Simulation summary

[r²SCAN] YCuTe2 (P2/m, #10): bulk modulus = 47 GPa
[r²SCAN] Zn2AlO2N (Cmc21): density = 5.02 g/cm³, cohesive energy = 4.50 eV/atom
[r²SCAN] BaCo2(AsO4)2 (R-3): volume = 13.1 Å³ per atom; vs experimental value: volume = 13.08 Å³/atom (293 K, diffraction)
[r2SCAN+rVV10] CuSnPTe (R3m, #160): bulk modulus = 64 GPa